First-principles data

Compound, Symmetry, System, Theory, Computed electronic band gap [eV], measured
Al₁₀NiCuTi₂, Pm, -, LDA, 0.00, -
Pt₄SeS₃, Pm-3m, -, WC, 0.00, -
Ti6In2N, -, "(111) film, about 10 Å thick (on the ordered crystal's own axes), with Al for the outermost In", HSE06, 0.00, -
ScZrCoSi2, C2/m, "(010) surface, 7.7 Å film", HSE06, 0.00, -
Sn₆Rh₄Ba, I-42m, "(001) facet, film 9.6 angstroms in thickness", PBEsol, 0.00, -
MoNb, P4/nmm, -, HSEsol, 0.00, -
Sc2Al3Ge2, C2/m, "(100) surface, 4.8 Å film", HISS, 0.00, -
BaCaAu2, P4/mmm, -, OFR2, 0.00, -
Sr2SbBr, I41/amd, -, WC, 1.00, -
L12 Pt₃Mn, -, -, HSE06, 0.00, -
ZnRuLa, P-62m, "(10-10) facet, film 12.0 angstroms in thickness", HSE06, 0.00, -
GaCuZr, P-6m2, "(11-20) facet, film 10.4 angstroms in thickness", HISS, 0.00, -
CdTlAg₈Sc₁₀, I4/mmm, -, vdW-DF2, 0.00, -
Zr₃O₂, R-3c, -, r²SCAN-L, 0.00, -
MgTaRh2, P4/mmm, -, HSE06, 0.00, -
W2SeTe3, Pmc21, -, HSE12s, 1.18, -
Al₃GdLa₂F₁₈, Immm, -, HISS, 10.40, -
Rh₃W, Pmmn, -, HSEsol, 0.00, -
RbBaBr3, Pmmn, "(100) surface, 9.8 Å film", PBEsol, 3.84, -
AgYBaSe₃, Cmcm, "(110) facet, film 8.1 angstroms in thickness", HSE06, 2.69, -
Hf2Co2Au, P4/mbm, "(100) surface, 3.5 Å film", PBEsol+SOC, 0.00, -
Cd₃MgSeTe₃, Cm, -, PBEsol+D3(BJ), 0.80, -
Ga₂CuAsTe₂, -, "slab model of the (100) surface, thickness ≈ 10 Å, indices referred to the ordered cell", HISS, 0.62, -
Al₂NiSr, Cmcm, "(110) facet, film 7.7 angstroms in thickness", PBEsol, 0.00, -
V5MoMn4, P4/mmm, "(101) surface, 11.3 Å film", HISS, 0.00, -
PdCs₂Te₂, Immm, "(100) facet, film 6.1 angstroms in thickness", HSE06, 0.00, -
SrHOI, P6₃mc, "(11-20) facet, film 6.3 angstroms in thickness", r2SCAN, 4.46, -
Sn₂Ga₃CoLa₃, P-62m, "(10-10) facet, film 19.2 angstroms in thickness", GAM, 0.00, -
NbWMo2, F-43m, "(110) surface, 9.0 Å film", HISS, 0.00, -
zircon VLuO₄, -, -, HSE06, 4.57, band gap = 3.76 eV (optical absorption)
Ag₂CaSe₂, P-3m1, "(11-20) facet, film 4.3 angstroms in thickness", HSE06, 2.15, -
Zn₃BeSeTe₃, Cm, "(010) facet, film 4.1 angstroms in thickness", HSE06, 3.80, -